| formula | space group | functional | remark | result | measured |
|---|---|---|---|---|---|
| Rb3AsTe3 | P-1, no. 2 | r²SCAN+rVV10 | the crystal is unstable | energy released on O2 uptake 5.14 eV per molecule | - |
| Li3Cu3V2O8 | C2/c, no. 15 | r2SCAN | - | formation energy from the elements -2.0 eV atom⁻¹ | - |
| Heusler Ni2ZrIn | - | PBE | - | V/N 16 Å^3/atom | - |
| anhydrous calcium sulfate | Cmcm, no. 63 | PBE | - | V/N 13 Å^3/atom | volume 12.63 Å³/atom (diffraction) |
| Mg5CdP2N2 | P4/mmm | r²SCAN+rVV10 | - | formation energy from the elements -0.7 eV atom⁻¹ | - |
| TiAl2 | P6/mmm, no. 191 | r2SCAN | - | bulk modulus B 117 GPa | - |
| Rb3Mn2Fe2S6 | C2/m, no. 12 | r2SCAN | - | formation energy from the elements -1.1 eV atom⁻¹ | - |
| NaCaMnO4 | Fdd2 | r²SCAN+U | the magnetic order is undecided | total magnetic moment per atom 0.3 μB per atom | - |
| Cu2ZnCl4 | I-42m | DD-r²SCANH with spin-orbit coupling | - | DD-r²SCANH direct–fundamental gap difference E_g,dir − E_g 0.00 eV | - |
| Co2TeSe3 | P21 | r2SCAN | - | formation energy from the elements -0.3 eV atom⁻¹ | - |
| KBe4AsSe3 | Amm2, no. 38 | HSE06 | - | theoretical E_g (direct) 3.09 eV | - |
| Sb2TeSe2 | R-3m, no. 166 | r²SCAN+D4 | - | density 6.00 g/cm3; E_hull (compound itself excluded from the hull) 16 meV per atom; density of states at the Fermi energy 0.01 per eV per atom | - |